Computed values

Crystal & Symmetry & Case & Theory & Remark & Result & measured \\
\hline
Cu3Nb2O8 & P-1 & - & HSE06 & not the ground state & calculated gap between filled and empty levels 2.864 eV; largest spin moment on one atom 0.740 μB & ordered moment = 0.89 μB (for Cu, the larger of two copper sites' moments, at 1.6 K, by neutron diffraction, on a powder) \\
monoclinic In$_{6}$As$_{5}$Sb & C2 & neutral antimony-on-indium antisite (site 2 of 3), 36-atom cell, from the pure elements & PBEsol & doubtful & defect formation energy 1.49 eV & - \\
triclinic CdMo$_{11}$Ir$_{4}$ & P1 & middle pair & HSEsol & - & density of states within about 0.4 eV of the Fermi level 0.715 states/eV per atom & - \\
orthorhombic InCrS$_{3}$ & Cmc2$_{1}$ & two-dimensional structure, 1 layer & LDA & - & net moment 0.60 μB per atom & - \\
orthorhombic Zn$_{3}$S$_{2}$Te & Imm2 & (010) slab, 11.9 Å film & HSEsol & - & ionization potential 5.62 eV & - \\
trigonal TaMo$_{5}$ & P-3m1 & - & EAM (force field) & - & volume 15.9 Å³ per atom & - \\
orthorhombic Ba$_{6}$Au$_{3}$AsP$_{2}$ & Immm & - & SOGGA11 & doubtful & mean electron mass 0.15 electron masses & - \\
triclinic LaNiCu$_{2}$ & P-1 & (001) slab, 12.0 Å film & GAM & - & work function 3.65 eV & - \\
Hg2Sb2O7 & Fd-3m & neutral O vacancy (2-fold site), 44-atom cell, from the pure elements & HSE06 & - & defect formation energy 3.33 eV & - \\
cubic CuZnBi & F-43m & (110) slab, 6.6 Å film & HISS & doubtful: it includes the strain energy of another functional's geometry & surface energy 0.53 J/m² & - \\
tetragonal Ag$_{2}$GaAlO$_{4}$ & I-4 & - & PBEsol & - & volume 13.0 Å³ per atom & - \\
PbHfO3 & R-3 & (11-20) surface, 5.6 Å film & PBEsol & - & electron affinity 2.54 eV & - \\
trigonal Eu$_{2}$H$_{3}$Br & P-3m1 & - & HSE06 & - & calculated widest gap near the Fermi level 1.016 eV; calculated gap between filled and empty levels 1.016 eV; largest spin moment on one atom 6.706 μB & - \\
monoclinic SrAsH & P2$_{1}$/m & - & r2SCAN & - & lattice constant a 4.379 Å; lattice constant b 4.778 Å; lattice constant c 6.471 Å & - \\
orthorhombic SrZrO$_{3}$ & Imma & - & PBEsol & - & lattice constant a 5.801 Å; lattice constant b 8.145 Å; lattice constant c 5.821 Å; density 5.477 g/cm³; mean distance to the nearest neighbour 2.170 Å; mean distance from Sr to its 5 nearest neighbours 2.580 Å & SrZrO3 (Pnma): density = 5.48 g/cm³ \\
monoclinic BaCaCu$_{8}$P$_{4}$ & C2/m & - & PET-OMat-S (machine-learned potential) & - & energy of formation -0.39 eV per atom & - \\
orthorhombic TiPdSi & Pnma & - & r²SCAN+D3(BJ) & doubtful: it includes the strain energy of another functional's geometry & energy of formation -0.91 eV per atom & - \\
Nb4CrN5 & I4/m & - & PBEsol & - & energy of formation -1.05 eV per atom & - \\
cinnabar (HgS) & P3$_{2}$21 & iron replacing mercury, 1 in 12 & r²SCAN+D3(BJ) & - & net spin moment of the cell 4 μB; largest spin moment on one atom 3.423 μB & - \\
Ag3Al & P4/mmm & neutral Ag vacancy (site 3 of 4), 32-atom cell, Al-rich & r2SCAN & - & defect formation energy 0.63 eV & - \\
monoclinic Sb$_{2}$AsS$_{2}$ & C2/m & silver replacing antimony (3-fold site), 1 in 12 & HSE06+D3(BJ) & - & calculated widest gap near the Fermi level 0.235 eV; calculated gap between filled and empty levels 0.235 eV & - \\
tetragonal HfTi$_{2}$NbN$_{4}$ & P4mm & - & HSE06 & - & density of states within about 0.4 eV of the Fermi level 0.324 states/eV per atom & - \\
CoGe & Pnma & (001) surface, 6.0 Å film & PBEsol & - & work function 4.69 eV & - \\
tetragonal HfZrSn$_{2}$S$_{8}$ & I-4m2 & (100) slab, 12.5 Å film & HSE12 & - & calculated band gap 1.80 eV & - \\
Pb5SSe2Te2 & I4mm & (010) surface, 9.3 Å film & r2SCAN & - & surface energy 0.22 J/m² & - \\
AgCuTl2Cl6 & I4/mmm & (100) surface, 13.7 Å film & optPBE-vdW & - & work function 6.48 eV & - \\
tetragonal Pt$_{5}$NiCu$_{4}$ & P4/mmm & - & r2SCAN & - & volume 13.4 Å³ per atom & - \\
trigonal Sr$_{2}$Au$_{3}$Al$_{6}$ & P31m & calcium replacing strontium, 1 in 6 & r²SCAN-L & - & density of states within about 0.4 eV of the Fermi level 0.407 states/eV per atom & - \\
SnGe3 & R3m & (11-20) surface, 4.2 Å film, hydrogen-capped & PBEsol & - & ionization potential 4.90 eV & - \\
hexagonal Nb$_{2}$Co$_{12}$P$_{7}$ & P-6 & - & HSE06 & - & density of states within about 0.4 eV of the Fermi level 0.220 states/eV per atom; spin polarisation near the Fermi level 22.53 %; largest spin moment on one atom 1.607 μB & - \\
MnPt4CoNi3 & Imm2 & - & r2SCAN & - & density 14.86 g/cm³; mean distance to the nearest neighbour 2.574 Å; lattice constant a 3.725 Å; lattice constant b 8.038 Å; lattice constant c 7.986 Å; mean distance from Ni to its 12 nearest neighbours 2.638 Å & - \\
monoclinic CdHg$_{2}$S$_{2}$Se & C2 & antimony replacing selenium, 1 in 4 & rev-vdW-DF2 & doubtful: it includes the strain energy of another functional's geometry & substitution energy 1.07 eV & - \\